First-principles data

At the PET-OMat-S (machine-learned potential) level, cubic In₄N₃P (P4̄3m) shows a volume of 18.4 Å³ per atom. According to GGA-PBEsol, trigonal AlIn₂N₃ (P3̄m1) has a volume of 11.1 Å³ per atom. At the PET-OMat-S (machine-learned potential) level, rhombohedral O₆TiV₃ (R3) shows a volume of 10.8 Å³ per atom. At the GGA-PBEsol level, hexagonal B₄Ce₂Pt₃Ru₃ (P6/mmm) (uniaxial strain ε = -0.75% along [0001]) shows a volume of 13.4 Å³ per atom. According to r²SCAN+rVV10, L12 NbRu₃ (at 10 GPa) has a volume of 14.0 Å³ per atom. At the PET-MAD-S 1.6+D3(BJ) (machine-learned potential) level, ZrSiC2 (R3m) (+1.5% uniaxial strain along [0001]) shows a volume of 13.3 Å³ per atom. According to GGA-PBE, MnCoPtPd (Pmm2) has a volume of 14.0 Å³ per atom. At the PET-OMat-S (machine-learned potential) level, orthorhombic Cu₃Ir (Cmmm) shows a volume of 12.9 Å³ per atom. According to GGA-PBE, InVCSn (P3m1) (at 1.5 GPa) has a volume of 19.5 Å³ per atom. At the PET-MAD-S 1.6 (machine-learned potential) level, rhombohedral Pb₄S₃Se (R3̄m) (uniaxial strain ε = -1.6% along [0001]) shows a volume of 27.3 Å³ per atom. At the PET-OMAD-S (machine-learned potential) level, CaMoS2Cl (I-4m2) (+3% uniaxial strain along [100]) shows a volume of 23.7 Å³ per atom. Experiment gives unstrained CsF3Hg (Pm-3m) a volume of 19.09 Å³/atom (diffraction). According to PET-MAD-S 1.6 (machine-learned potential), cubic perovskite CsF₃Hg (under biaxial strain of -1% in the (001) plane) has a volume of 19.1 Å³ per atom.